Simulation summary

Compound  Symmetry  Method  Remark  Energy of formation [eV/atom]  measured
monoclinic hafnium titanium nickel silicide Hf2TiNiSi4  Pm, monoclinic  PET-OMat-S (machine-learned potential)  -  -0.53  -
monoclinic ordered Sc0.5Al0.5N  C2, monoclinic  GGA-PBE  -  -1.43  -
rhombohedral silver chromium sulfide AgCrS2  R3m, rhombohedral  DFT-LDA  doubtful: it includes the strain energy of another functional's geometry  -0.55  -
monoclinic magnesium zinc cadmium oxide Mg4Zn2CdO7  C2/m, monoclinic  SevenNet-l3i5 (machine-learned potential)  -  -2.02  -
WGeSi  I4mm  SevenNet-0 (machine-learned potential)  -  -0.20  -
ZrTiO4  Pc  DFT-LDA  doubtful: it includes the strain energy of another functional's geometry  -3.61  ZrTiO4 (alloy, Pbcn): formation enthalpy -2024 kJ/mol (298.15 K, oxide-melt solution calorimetry)
CoCu2  I4/mmm  RPBE  doubtful: it includes the strain energy of another functional's geometry  0.17  -
α-ZnP2  P4_32_12, tetragonal  GGA-PBEsol  -  -0.24  formation enthalpy -101.7 kJ/mol (tetragonal, 298 K)